Computed values

Sc2SiBSe (P-6m2, No. 187), (0001)-oriented surface by r²SCAN => E_vac − EF 5.03 eV
VCr3SiB4 (Imm2, No. 44), spin-orbit: if heavy by r²SCAN => smallest principal value of the phonon-limited resistivity tensor at 300 K 20.56 μΩ-cm, ratio of the largest to the smallest principal resistivity 1.88, r2SCAN Ziman electron-phonon resistivity at 77 K, SOC-corrected where applicable 1.35 μΩ-cm, relative increase in electron-phonon resistivity with temperature at 300 K in r²SCAN (spin-orbit correction included, if any) 0.463 % per K, r2SCAN Drude scattering time τ of electrons at 300 K, including any SOC correction 17.8 fs, ωp (r2SCAN + SOC correction, if any) 3.05 eV
ilmenite-type potassium metaantimonate by HSE06 => calculated band gap 4.70 eV
tetragonal magnesium fluoride by r²SCAN => theoretical density 3.18 g cm⁻³, formation energy with respect to competing phases -3803 meV atom⁻¹, E_coh per atom 4.99 eV per atom; vs lab value: density = 3.18 g/cm³ (sellaite), cohesive energy = 5.08 eV per atom
BiSb3Te6 (P2_1/m, No. 11) by HSE06 => calculated band gap 0.82 eV; vs lab value: BiSb3Te6 (alloy, R-3m): band gap = 0.17 eV (FTIR absorption edge)
AgBaHfTaO6 (R3, No. 146), temperature: 300 by Boltzmann equation in PET-MAD, on a structure that the potential relaxed and DFT didn't => Tr(κL)/3 at 300 K (BTE, ML interatomic potential) 2.77 W/(m·K), MLIP-BTE lattice thermal conductivity κL in the best-conducting direction at 300 K 2.79 W/(m·K), min. principal κL (300 K, BTE, MLIP) 2.72 W/(m·K), ratio of κL along the most conductive direction to that along the least conductive at 300 K (Boltzmann transport, ML interatomic potential) 1.02, Tr(κL)/3 of the isotope-pure crystal at 300 K from the phonon Boltzmann equation with an ML interatomic potential 2.77 W/(m·K), avg. phonon linewidth/frequency (300 K, BTE, ML potential) 5.23 %
Zn2Re2O9 (C2/m, No. 12), (010)-oriented surface by r²SCAN => surface formation energy 0.16 J/m^2
La3Sb5Te12 (R3m, No. 160) by optB86b-vdW => average volume per atom 34.6 A^3/atom